Calculated properties

Crystal; Space group; System; Theory; Result; experimental value
PbO₂; I4₁/amd; under biaxial strain of +1.5% in the (100) plane; DFT-LDA; "density of states N(E) averaged over approximately E_F ± 0.2 eV 0.459 states/eV per atom; elastic strain energy 4.400 meV atom⁻¹; average in-plane stress (σ_xx + σ_yy)/2 (tensile > 0) 2.972 GPa"; -
PtTeSe; P2/m; -; DFT-LDA; computed VBM–CBM gap 0.00 eV; -
GeSi3; R-3; -0.5% biaxial strain in the (0001) plane; r²SCAN; "length of lattice vector a 9.461 Å; unit cell dimension c 5.822 Å; mass per unit volume 3.463 g/cm³; mean distance to the closest neighbouring atom 2.343 Å; shortest bond length from Si to its first coordination sphere 2.314 Å; longest Si–X distance (X = first-shell neighbor) 2.436 Å"; -
NbN; Cm; lattice parameters set to WN values; revTPSS; "density of states N(E) averaged over approximately E_F ± 0.2 eV 0.283 states/eV per atom; mean Fermi speed 3.337 10⁵ m/s"; -
CaMgAl; P4/nmm; at 2 gigapascals; r²SCAN; "length of lattice vector a 4.317 Å; unit cell dimension c 8.055 Å; mass per unit volume 2.022 g/cm³; mean distance to the closest neighbouring atom 2.993 Å; mean bond length between the Al site and its 9 nearest neighbours 3.068 Å"; -
Ti₂S; P6₃/mmc; lattice parameters set to Ti₂Se values; HSE; density of states N(E) averaged over approximately E_F ± 0.2 eV 0.518 states/eV per atom; -
NaGaGe; P6₃/mmc; -; SevenNet-l3i5 (machine-learned potential); "elastic tensor component C44 5.26 GPa; ν_VRH 0.327; aggregate compressional wave velocity V_P 3.546 km/s; isotropic aggregate V_S 1.799 km/s; elastic Debye temperature θ_D 206.9 K"; -
ordered CdS₀.₂Te₀.₈; Imm2; -; r²SCAN; "wavenumber of the lowest-lying optical phonon at the Brillouin zone centre (negative if imaginary) 29.92 1/cm; κ_l,avg (300 K) 3.651 W m⁻¹ K⁻¹; mean κ_lat of the monoisotopic crystal at T = 300 K 3.688 W m⁻¹ K⁻¹"; -
K₂PdF₆; P-3m1; -; r²SCAN+D3(BJ); volume 14.2 A^3/atom; volume 14.68 Å³/atom (diffraction)
Rb₂PdSe₂; Immm; -; GGA-PBEsol; volume 28.7 A^3/atom; -
ordered Cs₀.₅Rb₀.₅SrAs; P4mm; -; PBEsol+D3; computed minimum vertical band gap 1.041 eV; -
HfIrRhIn; I-4m2; -; DFT-LDA; volume 16.1 A^3/atom; -
Na₃Sr₃P₂Sb; P-62m; -; vdW-DF2; volume 28.9 A^3/atom; -
SrO₂; Cmcm; lattice parameters set to CaO₂ values; HSEsol; computed VBM–CBM gap 4.69 eV; -
ordered TaAs₀.₄P₀.₆; P-6m2; -; r²SCAN; "length of lattice vector a 3.351 Å; unit cell dimension c 16.86 Å; mass per unit volume 11.62 g/cm³; mean distance to the closest neighbouring atom 2.547 Å"; -
ordered Cd₀.₈Mg₀.₂Se₀.₂Te₀.₈; I-4m2; -; HSE; "mass per unit volume 5.243 g/cm³; mean distance to the closest neighbouring atom 2.780 Å; length of lattice vector a 4.573 Å; unit cell dimension c 32.20 Å; mean bond length between the Mg site and its 4 nearest neighbours 2.794 Å"; -